First-principles data

formula & symmetry & system & theory & remark & electron affinity [eV] & measured \\
\hline
In3Al2P5 & I-4m2 & (100) surface, 4.0 Å film & DFT-PBEsol & - & 3.9 & - \\
Bi2Sb4Se6Te3 & - & S substituting for Se (next to 3 Sb) in a sheet, 1 in 12 & revTPSS & doubtful & 4.8 & - \\
CdZnS2 & - & (11-20) film, about 8 Å thick (on the ordered crystal's own axes), with Te for the outermost S & DFT-r2SCAN & - & 3.4 & - \\
Sr$_{2}$SbPSe$_{6}$ & - & nanosheet & DFT-PBEsol & doubtful & 4.4 & - \\
BiSb$_{3}$Se$_{6}$ & - & neutral antisite Bi on the Sb sublattice (site 1 of 3) in a sheet, 20-atom cell & HSE03 & - & 4.8 & - \\
trirutile MgSb$_{2}$O$_{6}$(1 0 0) slab & - & 9.4 Å film & DFT-r2SCAN & - & 6.2 & - \\
CuPt-type GaAs$_{0.5}$Sb$_{0.5}$(11$\bar{2}$0) slab & - & 6.2 Å film & DFT-PBE & - & 4.6 & - \\
rhombohedral NaNbO$_{3}$(11$\bar{2}$0) slab & R3c & 10.8 Å film & DFT (LDA) & - & 4.2 & - \\
In$_{5}$GaTe$_{3}$Se$_{3}$ & Cm & nanosheet, 1 layer & vdW-DF-C09 & - & 4.0 & - \\
monoclinic InSe & - & nanosheet, 3 layers & PBE+D3(BJ) & - & 4.1 & InSe (layered, R3m): electron affinity = 4.45 eV (few layers) \\
ScAlO$_{3}$(0 0 1) slab & C2/m & 19.2 Å film & DFT-PBEsol & - & 2.3 & - \\
Ga$_{2}$AlAs$_{3}$(0 1 0) slab & Imm2 & 12.2 Å film & BLYP+D3(BJ) & - & 3.6 & - \\
InGaAsBi(11$\bar{2}$0) slab & R3m & 6.6 Å film & r2SCAN+D4 & - & 4.3 & - \\
Al2O3 & Pbcn & (100) surface, 3.5 Å film & DFT-PBE & - & 3.1 & Al2O3 (phase not stated): electron affinity = 1.92 eV \\
H$_{2}$CdO$_{2}$ & - & neutral O vacancy defect in a sheet, 35-atom cell & DFT-r2SCAN & doubtful & 1.4 & - \\
ordered MoSe$_{0.5}$S$_{1.5}$ & Cm & nanosheet, 2 layers & PBE+D3(BJ) & doubtful & 4.2 & - \\